DFT results

PBE gives BaPbO2S (space group P4/mmm) a volume per atom of 20.5 Å³/atom.
PBE predicts that niobium nitride (Nb5N6) (space group No. 193) (-1% isotropic strain within the (10-10) plane) has a volume per atom of 11.0 Å³/atom. Experimentally, unstrained Nb5N6 (P63/mcm) has a volume of 11.02 Å³/atom (diffraction).
PET-MAD-S 1.6 (machine-learned potential) gives tetragonal PbTiO3 (space group P4mm) (+2.4% biaxial strain in the (100) plane) a volume per atom of 13.5 Å³/atom. In the lab, unstrained PbTiO3 (P4mm) shows a volume of 12.66 Å³/atom (90 K, diffraction).
PW91 gives gallium phosphate (space group No. 82) a volume per atom of 14.9 Å³/atom. In the lab, GaPO4 (P3121) shows a volume of 12.60 Å³/atom (173 K, diffraction).
PBE predicts that theta-tantalum nitride has a volume per atom of 10.9 Å³/atom. Measurements on it find a volume of 10.78 Å³/atom (diffraction).
PBEsol gives VZn2Al intermetallic (space group No. 123) a volume per atom of 13.5 Å³/atom.
PBE gives Li2MnCl4 (space group Fmmm) a volume per atom of 19.8 Å³/atom.
PBEsol gives Si5C3 (space group No. 215) (external pressure of 2 GPa) a volume per atom of 12.3 Å³/atom.
PBEsol predicts that corundum vanadium sesquioxide (space group No. 167) (-0.75% isotropic strain within the (0001) plane) has a volume per atom of 9.3 Å³/atom. Experiment gives unstrained V2O3 (R-3c) a volume of 9.91 Å³/atom (diffraction).
SevenNet-l3i5 (machine-learned potential) predicts that niobium phosphide (space group No. 194) has a volume per atom of 19.6 Å³/atom.
PBE predicts that ordered Sn0.625Si0.375 (space group No. 215) has a volume per atom of 30.0 Å³/atom.
PBE+D3(BJ) predicts that In5GaSbBi5 (space group No. 25) (+2% [010] uniaxial strain) has a volume per atom of 28.6 Å³/atom.